Calculated properties

Ag5Pt7 (space group Cm, #8), Fe substituting for Pt (FePt) (site 5 of 7), on 1 of 21 sublattice sites | PBEsol (remark: doubtful) | M_tot per cell 4.638 μB
Sc4CSeS2 (space group Cmmm) | HISS | mean atomic volume 16.9 Å³ per atom
4Hb-TaSe2, Y substituting for Ta (YTa) (site 2 of 2), on 1 of 12 sublattice sites | LDA | electronic density of states near the Fermi level (within about 0.4 eV) 0.545 states/eV per atom
Ga4In2As3Sb3 (space group P31m, #157), Al substituting for In (AlIn), on 1 of 6 sublattice sites | LDA (remark: doubtful: it includes the strain energy of another functional's geometry) | ΔE_sub -0.33 eV
(11-20)-oriented SnIn surface (space group P-6m2, #187), film thickness 14.6 Å | LDA (remark: doubtful: the cells may differ in a second way, such as a distortion that only some of them made, so their differences needn't come from the stated change) | WF 4.12 eV
(1 0 0)-oriented PbKF2Br surface (space group Cmcm, #63), film thickness 5.9 Å | HISS | CBM depth below vacuum 2.29 eV
Ba3SrCa2 (space group P4/mmm) | r2SCAN | mean atomic volume 56.6 Å³ per atom
AlIn3As4 (space group R-3m, #166), Pb substituting for In (PbIn) (site 2 of 2), on 1 of 12 sublattice sites | r2SCAN | ΔE_sub 0.39 eV
Ge2Sb2SeTe4 (space group Cm, #8) | HSEsol | computed band gap E_g 0.00 eV [expt.: Ge2Sb2SeTe4 (alloy, R-3m): band gap = 0.59 eV (film, FTIR reflectance and ellipsometry)]
CoAl7 (space group P2/m), Ge substituting for Al (site 2 of 5), 3.57% Ge | revTPSS | electronic density of states near the Fermi level (within about 0.4 eV) 0.447 states/eV per atom
BiIn3Te4 (space group Pmmn, #59), Mg substituting for In (MgIn) (site 2 of 2), on 1 of 12 sublattice sites | PBEsol | lattice parameter along the a axis 6.237 angstrom | b 12.48 angstrom | c lattice constant 6.237 angstrom | average of the 6 shortest interatomic distances from the doping site 3.008 angstrom | relative change in mean atomic volume -0.521 %
Al4SrBaO8 (space group Imm2, #44), neutral H interstitial defect (H_i), supercell size: 28 atoms, reference: pure elements | HSE06 (remark: doubtful: it includes the strain energy of another functional's geometry) | formation energy E_f 2.94 eV
Pb2SnS3 (space group Immm), (001) surface, 12.4 Å film | PBEsol | computed E_g (direct) 0.640 eV
Sr2OBr2 (space group Ibam) | PBEsol | computed largest gap near E_F 3.375 eV | computed energy gap between occupied and unoccupied states 3.375 eV
(1 1 0)-oriented Zn3Pd2Ti surface (space group P4mm, #99), film thickness 4.5 Å | PBEsol | specific surface energy 1.30 J/m2
PtTeSe4 (space group C2/m, #12) | optB88-vdW | electronic density of states near the Fermi level (within about 0.4 eV) 0.368 states/eV per atom
TiAuZn2 (space group F-43m), (110) surface, 6.6 Å film | rev-vdW-DF2 | WF 4.68 eV
PbSnTeS (space group Pmmm) | PBEsol | Debye temperature Θ_D from the average sound velocity 220.5 K
(0 1 0)-oriented PdNb3 surface (space group Cmmm, #65), film thickness 6.6 Å | CHGNet 0.3.0 (machine-learned potential) | specific surface energy 1.56 J/m2
Pt2Sn5 (space group R-3m) | OFR2 (remark: doubtful: it includes the strain energy of another functional's geometry) | ΔH_f -0.33 eV atom⁻¹
Nb2MoGe6 (space group C222) | PBEsol | mean atomic volume 15.5 Å³ per atom
Pb7Bi4Se13 (space group P-1), neutral Se-on-Bi antisite (site 1 of 2), 48-atom cell | r2SCAN (remark: doubtful) | M_tot per cell 0.111 μB | maximum local spin moment 0.027 μB
Hf5BN4 (space group I4/m, #87), C substituting for N (CN), on 1 of 12 sublattice sites | PBEsol | electronic density of states near the Fermi level (within about 0.4 eV) 0.235 states/eV per atom
HfO2 (space group P42/nmc, #137) | SOGGA | computed largest gap near E_F 4.542 eV | computed energy gap between occupied and unoccupied states 4.542 eV [expt.: HfO2 (phase not stated): band gap = 5.65 eV (300 K)]
Mg2Y3Sc (space group P4/mmm), neutral Y vacancy (next to 8 Mg and 6 Y), 54-atom cell | r2SCAN | maximum atomic displacement in the host lattice 0.279 angstrom
Pt5ZrAs (space group P4/mmm, #123), neutral Pt interstitial (Pt_i), 28-atom host supercell | M11-L | electronic density of states near the Fermi level (within about 0.4 eV) 0.336 states/eV per atom
(0 1 0)-oriented Pd2WNbSi2 surface (space group P21/m, #11), film thickness 3.7 Å | r2SCAN | electronic density of states near the Fermi level (within about 0.2 eV) 0.600 states/eV per atom
AlB6N7 (space group C2, #5), neutral N vacancy defect (VN) (site 3 of 4), 56-atom host supercell | HISS | computed largest gap near E_F 2.538 eV | computed energy gap between occupied and unoccupied states 1.904 eV | M_tot per cell 1 μB | maximum local spin moment 0.098 μB
Ge5Si (space group C2/m), (100) surface, 11.9 Å film, hydrogen-capped | HSE06 | CBM depth below vacuum 3.15 eV
Li10N3Br (space group P-6m2, #187), neutral Li vacancy defect (VLi) (12-fold site), 28-atom host supercell | HSE06 | computed largest gap near E_F 0.876 eV | computed energy gap between occupied and unoccupied states 0.589 eV | M_tot per cell 1 μB | maximum local spin moment 0.424 μB
ZnCu14Au (space group Amm2, #38), neutral Cu vacancy defect (VCu) (site 1 of 7), supercell size: 48 atoms, reference: pure elements | r2SCAN | formation energy E_f 1.22 eV
Si | HSE06 | computed band gap E_g 1.13 eV [expt.: band gap = 1.1 eV (diamond cubic)]